Computed values

Calculations on MgGeF6 (magnesium hexafluorogermanate) (Fm-3m) with r2SCAN meta-GGA yield a me* of 0.60 m₀.

With HSE06 hybrid DFT, we obtain for the Ba-Zn-Cu compound BaZnCu (P-6m2) (lattice fixed to that of BaAuCu) a calculated band gap of 0.0 eV.

With AM05, we obtain for the yttrium platinum palladium silicide Y2Pt3PdSi2 (P3m1) a near-Fermi-level density of states (DOS, window half-width ≈ 0.2 eV) of 0.430 states/eV per atom.

Calculations on the scandium cobalt iridium boride Sc2Co3Ir3B4 (Cmmm) with HSE03 yield a calculated band gap of 0.0 eV.

Calculations on the cesium silver iodide Cs3Ag2I (P4/mmm) with SevenNet-l3i5 (machine-learned potential) (remark: without LO-TO splitting) yield an ω_max(Γ) of 73 cm-1.

Calculations on the Mo-Pt-Ag compound Mo4Pt3Ag (Cmm2) with DFT (PBEsol) (remark: without LO-TO splitting) yield an ω_max(Γ) of 235 cm-1.

With HSE06 hybrid DFT, we obtain for the Ti-Ru-Co-Ga compound TiRuCoGa (F-43m) (pressurized to 2 GPa) (remark: without LO-TO splitting) an ω_max(Γ) of 279 cm-1.

Calculations on the Ca-La-Ir compound CaLa2Ir (R-3m) with r2SCAN meta-GGA yield a near-Fermi-level density of states (DOS, window half-width ≈ 0.2 eV) of 0.918 states/eV per atom and an average Fermi velocity of 3.305 10⁵ m/s.

Calculations on Ga4AlAs3Sb2 (R3m) with r2SCAN+SOC yield a ΔEf of -0.4 eV per atom.

With r2SCAN meta-GGA, we obtain for Sc2Co2MnCuGe4 (C222) a V/N of 16 Å3/atom.

With r2SCAN meta-GGA, we obtain for AgGeSb (P213) (remark: doubtful) a near-Fermi-level density of states (DOS, window half-width ≈ 0.4 eV) of 0.488 states/eV per atom.

With LAK, we obtain for Sr2Mg2HfScPt4 (C222) (remark: doubtful: it includes the strain energy of another functional's geometry) a ΔEf of -1.0 eV per atom.

Calculations on half-Heusler ErPtBi (+1% equibiaxial strain in (001)) with HSEsol yield a net magnetization of 1.0 Bohr magnetons per atom.

With DFT (PBEsol), we obtain for the Rh-Ni-Zn compound RhNiZn2 (P4/mmm) a bulk elastic modulus of 187 GPa.

Calculations on the iron cobalt nickel boride FeCo2NiB2 (Fmm2) with PET-OMat-S (machine-learned potential) yield a V/N of 9 Å3/atom.

With HSE06 hybrid DFT, we obtain for In3Ga2Al2P7 (R3m) a calculated band gap of 1.9 eV.

Calculations on the Mg-Pd-Al compound Mg3Pd4Al2 (P-3m1) with r2SCAN+SOC yield a ΔEf of -0.7 eV per atom.

With DFT-LDA, we obtain for the hafnium silver germanide HfAgGe (P-6m2) (remark: doubtful) an average Fermi velocity of 2.942 10⁵ m/s.

With r2SCAN meta-GGA, we obtain for Cs2AlH5 (P4/mmm) a me* of 0.60 m₀.

Calculations on the Mo-Ag compound Mo3Ag (Pm-3n) with DFT-LDA yield a near-Fermi-level density of states (DOS, window half-width ≈ 0.2 eV) of 0.724 states/eV per atom.

Calculations on InGa2BSb4 (R3m) with DFT-LDA yield a ΔEf of 0.2 eV per atom.

Calculations on GaAl4N2As3 (R3m) (+1.5% biaxial strain in the (0001) plane, other dimensions held) with DFT-LDA yield a calculated band gap of 0.0 eV.

Calculations on normal spinel magnesium aluminum oxide (-1% equibiaxial strain in (110)) with DFT (PBEsol) (remark: without LO-TO splitting) yield an ω_max(Γ) of 758 cm-1. Experimentally, unstrained MgAl2O4 (cubic spinel, Fd-3m) has a highest zone-centre phonon of 768 cm⁻¹ (single crystal, confocal Raman).

Calculations on the ruthenium germanide Ru2Ge3 (P-4c2) (+3% equibiaxial strain in (001)) with DFT (PBEsol) (remark: doubtful: the gap is so narrow that the bands may be crossed or inverted) yield a calculated smallest valence-to-conduction band gap at the same k-point of 0.121 eV. Experimentally, unstrained Ru2Ge3 (high-temperature, P-4c2) has a band gap of 0.34 eV (thermal gap).